rSCAN gives a neutral vacancy on the lithium sublattice (VLi) (12-fold site) in Li15Si4 (I-43d, no. 220) (supercell size: 38 atoms, chemical potential limit: Li-rich) (remark: doubtful: it includes the strain energy of another functional's geometry) a defect formation energy of 1.6 eV.

DFT-PBEsol gives a neutral copper interstitial defect (Cu_{i}) in Ag2ZnO4 (I41/amd, no. 141) (cell size N_atoms = 28) (remark: doubtful: the moment doesn't fit the electron count, so bands are partly filled on this k-mesh) a net spin moment of the cell of 0.692 μB and a largest spin moment on one atom of 0.225 μB.

DFT-r2SCAN gives Cs4SnGeI12 (R-3m, no. 166) an energy of formation of -1.2 eV per atom.

DFT-PBE gives a nitrogen-on-oxygen substitution (NO) in CuBiOTe (P4/nmm, no. 129) (1 in every 8 substituted) a lattice constant a of 4.055 Å, a lattice constant c of 9.889 Å, a mean distance from the doped site to its 4 nearest neighbours of 2.296 Å and a change in volume per atom of 1.340 %.

DFT-PBEsol predicts that a (11-20) slab of MnBi (P63/mmc, no. 194) (slab thickness = 4.2 Å) has a density of states within about 0.2 eV of the Fermi level of 0.693 states/eV per atom, a spin polarisation near the Fermi level of 5.73 % and a largest spin moment on one atom of 3.493 μB.

DFT (LDA) gives the (0001) surface of Cu2ZrP2 (P-3m1) (12.2 Å film) (remark: doubtful: it includes the strain energy of another functional's geometry) a surface energy of 0.9 J/m².

DFT (LDA) predicts that a (11-20) slab of Cd3S2Se (P3m1, no. 156) (slab thickness = 8.5 Å) (remark: doubtful: it includes the strain energy of another functional's geometry) has a surface energy of 0.5 J/m².

DFT-r2SCAN gives a (10-10) slab of wurtzite BN (slab thickness = 4.4 Å) an electron affinity of 0.9 eV. In experiments on BN (cubic, F-43m), the electron affinity is -0.3 eV.

DFT-PBE predicts that a neutral lithium interstitial defect (Li_{i}) in wurtzite MgTe (P63mc, no. 186) (supercell size: 36 atoms, chemical potential limit: Te-rich) has a defect formation energy of 0.8 eV.

MACE-MPA-0 (machine-learned potential) predicts that a (0001) slab of Cu3Sn (P63/mmc, no. 194) (slab thickness = 6.4 Å) has a surface energy of 0.8 J/m².

DFT-PBEsol predicts that a (001) slab of C49 TiSi2 (Cmcm, no. 63) (slab thickness = 3.6 Å) has a work function of 4.4 eV. Measurements on TiSi2 (Fddd) find a work function of 4 eV (approximate mid-value of reported values).

DFT-PBEsol gives TiW3 (Fm-3m) a volume of 16 Å³ per atom.

HSE06@PBE gives a (110) slab of GaP (slab thickness = 3.8 Å) an electron affinity of 3.5 eV. When it is measured, the electron affinity is 3.74 eV ((110) face, photoemission ionisation energy less the band gap).

DFT-PBE gives In2Ga2PSbAs2 (C2, no. 5) an energy of mixing from In2Ga2PAs3 and In2Ga2PSb3 in the C2 structure of 6.619 meV/atom.

DFT-PBE gives the (001) surface of MgPb (C2/m) (21.4 Å film) a surface energy of 0.4 J/m².

revPBE gives a (010) slab of TiRuO4 (Cmmm, no. 65) (slab thickness = 6.7 Å) a density of states within about 0.2 eV of the Fermi level of 0.546 states/eV per atom, a spin polarisation near the Fermi level of -31.40 % and a largest spin moment on one atom of 1.123 μB.

PW91 predicts that ScAuGe (P4/nmm) (remark: doubtful) has a density of states within about 0.2 eV of the Fermi level of 0.392 states/eV per atom.

DFT-PBEsol predicts that AuCd (P-6m2, no. 187) has a volume of 18 Å³ per atom. As measured, AuCd (Pm-3m) has a volume of 18.30 Å³/atom (diffraction).

DFT-PBE predicts that the (110) surface of CoPd2Ni2 (I4mm) (7.4 Å film) (remark: doubtful: it includes the strain energy of another functional's geometry) has a surface energy of 2.0 J/m².

DFT-PBE gives a (110) film of Hf2PtCu (about 9 Å thick, with Au for the outermost Cu) a calculated band gap of 0.0 eV.

DFT-PBEsol predicts that a neutral vacancy on the carbon sublattice (VC) in beta-SiC (supercell size: 54 atoms, chemical potential limit: C-rich) has a defect formation energy of 4.3 eV.

HSE06@PBE predicts that a (10-10) slab of 6H-ZnS (P63mc, no. 186) (slab thickness = 7.8 Å) has a calculated smallest direct gap of 1.986 eV. In experiments on bulk ZnS (6H, P63mc), the band gap is 3.84 eV.

DFT-r2SCAN gives a (001) slab of ε-Ti2N (slab thickness = 4.5 Å) a work function of 3.4 eV.

DFT-PBEsol predicts that ZrNbCN (R3m) has a density of states within about 0.2 eV of the Fermi level of 0.326 states/eV per atom and a mean Fermi velocity of 6.778 10⁵ m/s.